[r2SCAN+D3(BJ)] Br4GaHg (P-1, no. 2), +4.5% (001) biaxial strain: atomic volume = 33 Å³/atom
[DFT (PBEsol)] Fe3Co3Ni (I4mm), +1.2% biaxial strain in the (110) plane: atomic volume = 11 Å³/atom
[vdW-DF3-opt2] Te (Pm-3m, no. 221), P = 6 GPa: atomic volume = 29 Å³/atom [observed: Te (P3121) at ambient pressure: volume 33.99 Å³/atom (diffraction)]
[PET-MAD-S 1.6 (machine-learned potential)] MgLi2SnSe4 (I-4): atomic volume = 26 Å³/atom